Calculated properties

Compound & Symmetry & System & Theory & Volume [A^3/atom] & experiment \\
\hline
Li₁₀N₃Br & P6̄m2, #187 & under biaxial strain of -1% in the (0001) plane & r2SCAN meta-GGA & 12.7 & - \\
zinc tin arsenide & R3m, #160 & - & MS-PBEl & 25.7 & ZnSnAs2 (I-42d): volume = 25.04 Å³/atom (diffraction) \\
Zn₂OS & Pmmn, #59 & - & mBEEF & 13.8 & - \\
ZnSb2Se & R3m & - & r2SCAN+D3(BJ) & 28.6 & - \\